{"formula": "Ca4Cl3FAt4", "sg": "I-42m", "xc": "PET-MAD-S 1.6+D3(BJ) (machine-learned potential)", "remark": "doubtful: it relaxed to a cell whose proportions differ from the given one's by over 8%; without LO-TO splitting", "highest zone-center phonon frequency [cm⁻¹]": 275}
{"formula": "VPt", "sg": "P4/mmm", "case": "+1.5% biaxial strain in the (100) plane", "xc": "vdW-DF2", "remark": "without LO-TO splitting", "highest zone-center phonon frequency [cm⁻¹]": 172}
{"formula": "CdSiF₆", "sg": "R3̄", "xc": "r2SCAN meta-GGA", "remark": "without LO-TO splitting", "highest zone-center phonon frequency [cm⁻¹]": 710}
{"formula": "HfTiIr₂Au₂Ga₂", "sg": "P4̄m2", "xc": "DFT (PBEsol)", "remark": "without LO-TO splitting", "highest zone-center phonon frequency [cm⁻¹]": 265}
{"formula": "Ag2BC2", "sg": "I4/mmm", "case": "on the lattice of Mg2BC2", "xc": "r2SCAN meta-GGA", "remark": "without LO-TO splitting", "highest zone-center phonon frequency [cm⁻¹]": 1577}
{"formula": "CaO", "xc": "PBEsol0", "remark": "without LO-TO splitting", "highest zone-center phonon frequency [cm⁻¹]": 294, "lab value": "highest zone-centre phonon = 295 cm⁻¹ (infrared dielectric response)"}
{"formula": "ZnLu2O4", "sg": "Fd-3m", "xc": "DFT (PBEsol)", "remark": "without LO-TO splitting", "highest zone-center phonon frequency [cm⁻¹]": 575}
{"formula": "cubic perovskite CsYbCl₃", "case": "ε = +2.4% along [110], all other strain components zero", "xc": "r2SCAN meta-GGA", "remark": "without LO-TO splitting", "highest zone-center phonon frequency [cm⁻¹]": 235}
{"formula": "ordered GaTe₀.₁₂₅Se₀.₈₇₅", "sg": "P3m1", "case": "ε = +1.5% along [112̄0], all other strain components zero", "xc": "rVV10", "remark": "without LO-TO splitting", "highest zone-center phonon frequency [cm⁻¹]": 280}
{"formula": "MgLuScIn", "sg": "F4̄3m", "xc": "DFT (PBEsol)", "remark": "without LO-TO splitting", "highest zone-center phonon frequency [cm⁻¹]": 241}
{"formula": "Zr₃NbPd₂", "sg": "P4/mmm", "xc": "DFT (PBEsol)", "remark": "without LO-TO splitting", "highest zone-center phonon frequency [cm⁻¹]": 213}
{"formula": "Ga₄P₂AsSb", "sg": "P3m1", "case": "+1% axial strain in the [11̄00] direction", "xc": "PET-OMat-S (machine-learned potential)", "remark": "without LO-TO splitting", "highest zone-center phonon frequency [cm⁻¹]": 341}
{"formula": "Ca₂PSb₂", "sg": "Immm", "xc": "r2SCAN meta-GGA", "remark": "without LO-TO splitting", "highest zone-center phonon frequency [cm⁻¹]": 254}
{"formula": "Tl₂TiBr₆", "sg": "C2/m", "case": "same cell size and shape as Tl₂ZrBr₆", "xc": "r2SCAN meta-GGA", "remark": "without LO-TO splitting", "highest zone-center phonon frequency [cm⁻¹]": 246}
{"formula": "gamma′-Co₄N", "case": "under biaxial strain of +1.5% in the (111) plane", "xc": "SevenNet-0 (machine-learned potential)", "remark": "without LO-TO splitting", "highest zone-center phonon frequency [cm⁻¹]": 357}
{"formula": "Y₂SbSe", "sg": "P4/mmm", "xc": "DFT-LDA", "remark": "without LO-TO splitting", "highest zone-center phonon frequency [cm⁻¹]": 220}
{"formula": "NaLuO2", "sg": "P63/mmc", "xc": "PET-OMAD-S (machine-learned potential)", "remark": "without LO-TO splitting", "highest zone-center phonon frequency [cm⁻¹]": 488}
{"formula": "ScBiSb₂Se₂Te₄", "sg": "Pm", "case": "under biaxial strain of +1% in the (010) plane", "xc": "PET-MAD-S 1.6+D3(BJ) (machine-learned potential)", "remark": "without LO-TO splitting", "highest zone-center phonon frequency [cm⁻¹]": 227}
{"formula": "HfSeTe", "sg": "P3̄m1", "xc": "BEEF-vdW", "remark": "without LO-TO splitting", "highest zone-center phonon frequency [cm⁻¹]": 206}
{"formula": "MgCdO2", "sg": "I-42d", "xc": "r2SCAN meta-GGA", "remark": "without LO-TO splitting", "highest zone-center phonon frequency [cm⁻¹]": 550}
{"formula": "Ga₂Al₄P₃Sb₃", "sg": "P3m1", "xc": "DFT (PBEsol)", "remark": "without LO-TO splitting", "highest zone-center phonon frequency [cm⁻¹]": 425}
{"formula": "K₄ZnSb₂", "sg": "R3̄m", "case": "under biaxial strain of -1% in the (101̄0) plane", "xc": "r2SCAN meta-GGA", "remark": "without LO-TO splitting", "highest zone-center phonon frequency [cm⁻¹]": 289}
{"formula": "ScAgTe₂", "sg": "P4̄2₁m", "xc": "r2SCAN meta-GGA", "remark": "without LO-TO splitting", "highest zone-center phonon frequency [cm⁻¹]": 196}
{"formula": "ordered Mg₀.₅Zn₀.₅O", "sg": "R3m", "case": "-4.5% axial strain in the [112̄0] direction", "xc": "DFT (PBEsol)", "remark": "without LO-TO splitting", "highest zone-center phonon frequency [cm⁻¹]": 558}